Simulation summary

| Compound | Space group | Case | Theory | Remark | Formation energy from the elements [eV/atom] | experimental value |
|---|---|---|---|---|---|---|
| CuNi | Pm3̄m | - | PBEsol | - | 0.09 | - |
| Sn₂Si₄C₅Ge | P3m1 | - | PBEsol | - | 0.39 | - |
| α′-InAg₃ | Pm3̄m | - | PBE+D3(BJ) | doubtful: it includes the strain energy of another functional's geometry | -0.04 | - |
| ordered ZnSn₀.₂₅Ge₀.₂₅Si₀.₅N₂ | P1 | - | PW91 | - | -0.42 | - |
| AlTa | P6̄m2 | - | PET-OMat-S (machine-learned potential) | - | -0.17 | AlTa (phase not stated): formation enthalpy = -19.2 kcal/mol (298 K) |
| D022 Al₃Zr | I4/mmm | - | LDA | - | -0.50 | Al3Zr (D023 tetragonal (tI16), I4/mmm): formation enthalpy = -206.4 kJ/mol, or -0.5348 eV/atom (298 K, solution calorimetry in liquid Al) |
| Li₃Cl₂I | I4/mmm | - | LAK | doubtful: it includes the strain energy of another functional's geometry | -1.83 | - |
| ordered Hf₁.₅Ti₀.₅CN | P4mm | - | r²SCAN | - | -1.53 | - |
| ordered CsBr₀.₅Cl₀.₅ | R3̄m | - | PBEsol | - | -1.97 | - |
| ordered MoTe₁.₅S₀.₅ | Cm | atomically thin sheet, 1 ML | rVV10 | - | -0.25 | - |
| In₂PBr | Pmn2₁ | - | PBEsol | - | -0.25 | - |
| InScO₃ | R3c | - | LAK | - | -2.92 | - |